- NOF (space group P212121), at 1.5 GPa: HSE06+D3(BJ) (remark: doubtful: the cells may differ in a second way, such as a distortion that only some of them made, so their differences needn't come from the stated change) calculated minimum direct band gap 4.399 eV
- CuHg2AlS4 (space group I-4): mBEEF calculated minimum direct band gap 0.637 eV
- Mg3BN3 (space group P63/mmc, #194), ε_biax = +1.5% in the (0001) plane, all other strains zero: HSE06 calculated minimum direct band gap 2.462 eV, strain energy 4.218 meV/atom, half-trace of the in-plane stress tensor (compression negative) 3.510 GPa
- scandium indium aluminum nitride Sc2InAlN4 (space group Pm, #6), (010) in-plane biaxial strain of +1.5%: r2SCAN+rVV10 calculated minimum direct band gap 2.289 eV
- CaLaAsSe (space group R3m, #160): HSE06 calculated minimum direct band gap 1.819 eV
- AgInSSe (space group I212121, #24): WC calculated minimum direct band gap 0.235 eV
- wurtzite GaSb (space group P63mc, #186): HSE06 calculated minimum direct band gap 0.776 eV; vs experimental value: GaSb (P63mc): band gap 0.84 eV (nanostructure, monochromated valence EELS onset)
- ZrS2 (space group I4/m): r2SCAN calculated minimum direct band gap 1.546 eV
- HgGeS (space group P3m1), +1.2% biaxial strain in the (0001) plane: rVV10 calculated minimum direct band gap 1.125 eV
- SrYInSnO6 (space group R3): SOGGA calculated minimum direct band gap 2.472 eV
- silver lithium iodide Ag4LiI5 (space group R-3m, #166): r2SCAN+SOC calculated minimum direct band gap 1.504 eV
- magnesium indium gallium oxide Mg2In3GaO8 (space group R-3m, #166), (11-20) in-plane biaxial strain of -1.2%: LDA calculated minimum direct band gap 1.978 eV
- KB3S5 (space group P1, #1), +2.4% strain along [010], no Poisson relaxation: r2SCAN calculated minimum direct band gap 2.970 eV
- HfO2 (space group P42/nmc), -3% biaxial strain in the (110) plane: HSE06 calculated minimum direct band gap 6.239 eV; vs experimental value: unstrained HfO2 (monoclinic, P21/c): smallest direct gap 5.61 eV (powder, 300 K, diffuse reflectance)
- magnesium cadmium telluride Mg4CdTe5 (space group R3m, #160): LDA calculated minimum direct band gap 1.611 eV
- B7P2As3Sb2 (space group R3m), +3.6% biaxial strain in the (11-20) plane: r2SCAN calculated minimum direct band gap 1.066 eV
- cesium lithium rhodium fluoride Cs2LiRhF6 (space group P-3m1, #164): DSH calculated minimum direct band gap 8.965 eV
- Ca2CdIBr5 (space group Cm, #8): rev-vdW-DF2 calculated minimum direct band gap 2.722 eV
- intermetallic NbRhPb (space group F-43m, #216): PBEsol calculated minimum direct band gap 1.008 eV
- wurtzite ZnS, (10-10) in-plane biaxial strain of +1%: HSE06 calculated minimum direct band gap 3.174 eV; vs experimental value: unstrained ZnS (2H, P63mc): band gap 3.91 eV (2 K, gap at Gamma)
- BeZnSeTe (space group Pmm2, #25), +3.6% strain along [001], no Poisson relaxation: HSE06 calculated minimum direct band gap 2.268 eV
- magnesium zinc oxide Mg3ZnO4 (space group Pmm2, #25): LDA calculated minimum direct band gap 2.857 eV
- TiSHI (space group R3m, #160): PBE0 calculated minimum direct band gap 2.745 eV
- calcium tin sulfide Ca6SnS8 (space group Fm-3m, #225): HSE06 calculated minimum direct band gap 2.221 eV
- Y4Sb2S3 (space group P-3m1, #164): TASK calculated minimum direct band gap 1.404 eV
- Ga2AlB2P5 (space group R3m, #160), cell parameters taken from Ga2AlB2As5: HSE06 calculated minimum direct band gap 1.444 eV
- GeBi2Te4 (space group R-3m, #166), uniaxial [1-100] strain of -1.5%: HSE06 calculated minimum direct band gap 1.057 eV; vs experimental value: unstrained GeBi2Te4 (R-3m): band gap 0.2 eV (0 K)
- Cd2HgZnSe4 (space group P3m1): BLYP (remark: doubtful: the gap is so narrow that the bands may be crossed or inverted) calculated minimum direct band gap 0.030 eV
- cesium bismuth sulfide CsBiS2 (space group R-3m, #166): DD-RSH-CAM calculated minimum direct band gap 2.560 eV; vs experimental value: CsBiS2 (β, CsSbS2 type, P21/c): band gap 1.43 eV
- Pb4GeS4Se (space group R3m, #160), cell parameters taken from Pb4SnS4Se: HSE06 calculated minimum direct band gap 1.006 eV
- barium magnesium arsenide BaMg2As2 (space group Fddd, #70): r2SCAN0 calculated minimum direct band gap 2.313 eV
- strontium iron sulfide SrFe2S4 (space group I4/m, #87): GW (G0W0@r2SCAN) calculated minimum direct band gap 2.822 eV